Calculated properties

rev-vdW-DF2 predicts that ordered Hf₀.₈Ti₀.₂C (100) in I4/m, No. 87 (14.4 Å film) has a computed band gap of 0.00 eV.
SOGGA11 gives a neutral cobalt-on-chromium antisite defect (Co_Cr) in Cr₃Co in Pm3̄n, No. 223 (32-atom cell, Cr-rich) (remark: doubtful: it includes the strain energy of another functional's geometry) a defect formation energy of -0.29 eV.
r²SCAN predicts that substitutional germanium on the silicon site (Ge_Si) in Zn₂SiO₄-V in Imma, No. 74 (1 in 4) has a substitution energy of 3.36 eV.
LDA gives orthorhombic CoSe₂ (010) in Pnnm, No. 58 (14.3 Å film) (remark: doubtful: it includes the strain energy of another functional's geometry) a surface energy of 0.69 J/m².
HSE06 gives Rb₂Cu₂ZrS₄ (010) in C2/m, No. 12 (7.6 Å film) an ionization potential of 4.81 eV.
PET-OMat-S (machine-learned potential) predicts that TiMoSe₄ in C2/m, No. 12 (remark: doubtful: it includes the strain energy of another functional's geometry) has an energy of formation of -0.78 eV per atom.
r²SCAN predicts that Mg₃RuRh₂Sn₃ in P6̄2m, No. 189 has a density of states within about 0.4 eV of the Fermi level of 0.450 states/eV per atom.
Experimentally, Cu3AgV4O12 (Im-3) has a volume of 9.64 Å³/atom (300 K, diffraction). PET-MAD-S 1.6 (machine-learned potential) predicts that Cu₃AgV₄O₁₂ in Im3̄, No. 204 has a volume of 9.5 Å³ per atom.
HSE06 gives Mg₃Ga (112̄0) in P6̄m2, No. 187 (7.9 Å film) a computed band gap of 0.00 eV.
AM05 predicts that Heusler ScCu₂Al has a volume of 14.3 Å³ per atom.
HSE06 gives substitutional gallium on the boron site (Ga_B) in Ca₃IrNi₆B₂ in C2/m, No. 12 (1 in 6) a density of states within about 0.4 eV of the Fermi level of 0.358 states/eV per atom.
BEEF-vdW gives substitutional chlorine on the oxygen site (Cl_O) (4-fold site) in Mg₂BiVO₆ in Cmcm, No. 63 (1 in 24) a net spin moment of the cell of 1 μB and a largest spin moment on one atom of 0.410 μB.
MVS predicts that CaLaInGa (110) in F4̄3m, No. 216 (5.3 Å film) has a work function of 3.20 eV.
optPBE-vdW gives MgCd3HgO5 in Cm an energy of formation of -1.32 eV per atom.
GGA-PBEsol gives YMoO₃ in Pnma, No. 62 (remark: not the ground state) a net moment of 0.15 μB per atom.
r2SCAN+rVV10+SOC gives WReSSe₃ in Pmn2₁, No. 31 an energy of formation of -0.43 eV per atom.
GGA-PBEsol gives Ca₂O₂Cl₃ (010) in C2/m, No. 12 (8.0 Å film) an electron affinity of 6.12 eV.
r²SCAN predicts that the (110) surface of TaPtAl in F-43m (10.6 Å film) has a mean distance to the nearest neighbour of 2.548 Å, a distance between the film's outermost nuclei of 8.494 Å and a shortest distance between two atoms of 2.462 Å.
r²SCAN gives VMoF₆ (101̄0) in R3̄, No. 148 (4.5 Å film) a net moment of 0.62 μB per atom.
r2SCAN+rVV10 predicts that Co₄Pt₃ (101) in I4/mmm, No. 139 (7.9 Å film) (remark: doubtful: it includes the strain energy of another functional's geometry) has a surface energy of 2.58 J/m².
HSE06 gives SrAu₂In (101̄0) in P6₃/mmc, No. 194 (8.3 Å film) (remark: doubtful: it includes the strain energy of another functional's geometry) a surface energy of 0.84 J/m².
GGA-PBEsol gives substitutional indium on the copper site (In_Cu) in La₂CuO₄ in Cmce, No. 64 (1 in 4) a density of states within about 0.4 eV of the Fermi level of 0.090 states/eV per atom.
In experiments on TiO2 (P42/mnm), the band gap is 3.0 eV (rutile, bulk). QSGW predicts that rutile TiO₂ in P4₂/mnm, No. 136 has a computed band gap of 4.04 eV.
HSE03 gives Ag₈Cu (0001) in P3̄1m, No. 162 (6.9 Å film) (remark: doubtful) a work function of 4.39 eV.
HSE12s predicts that Cd₂HgTe₃ (100) in Cmc2₁, No. 36 (13.8 Å film) has a computed smallest direct gap of 1.723 eV.
CHGNet 0.3.0 (machine-learned potential) predicts that the (10-10) surface of Ru3Co in P63/mmc (9.1 Å film) has a surface energy of 1.74 J/m².
HSE06 predicts that substitutional germanium on the carbon site (Ge_C) (next to 2 Si and 2 Ti) in Ti₂Si₃C₅ in I4̄m2, No. 119 (1 in 25) has a lattice constant a of 3.174 Å, a lattice constant c of 23.07 Å, a mean distance from the doped site to its 4 nearest neighbours of 2.341 Å and a change in volume per atom of 2.542 %.
GGA-PBEsol predicts that Ti₅Ru₄Cu in P4/m, No. 83 has a volume of 14.1 Å³ per atom.
r2SCAN+D3(BJ) predicts that a 2D form of HfTaS₂Se₂ in Cm, No. 8 (2 layers) has a density of states within about 0.2 eV of the Fermi level of 0.372 states/eV per atom.
HSE06 predicts that SrCaNI (112̄0) in R3̄m, No. 166 (3.9 Å film) has a computed smallest direct gap of 1.997 eV.
SCAN+rVV10 predicts that the (101) surface of TaMo3 in P4/nmm (9.2 Å film) (remark: doubtful: it includes the strain energy of another functional's geometry) has a surface energy of 3.80 J/m².
vdW-DF3-opt1 gives MgSc₂Au₄In in R3̄m, No. 166 a density of states within about 0.4 eV of the Fermi level of 0.482 states/eV per atom.